Pd2Tl3 in P-3m1 by r2SCAN meta-GGA (remark: without LO-TO splitting) -> highest phonon wavenumber at q = 0 (without LO–TO splitting) 142 1/cm
tetragonal CaLa$_{2}$Hg$_{3}$ in P4/mmm by HSE06 hybrid DFT (remark: without LO-TO splitting) -> highest phonon wavenumber at q = 0 (without LO–TO splitting) 151 1/cm
HfAgGa in P-6m2 by SevenNet-0 (machine-learned potential) (remark: without LO-TO splitting) -> highest phonon wavenumber at q = 0 (without LO–TO splitting) 191 1/cm
cubic BAs in F$\bar{4}$3m, +1.8% shear, axes [110] and [001] by GGA-PBEsol (remark: without LO-TO splitting) -> highest phonon wavenumber at q = 0 (without LO–TO splitting) 700 1/cm; vs expt.: unstrained BAs (zinc blende, F-43m): highest zone-centre phonon = 698 cm⁻¹ (single crystal, 294 K, Raman spectroscopy)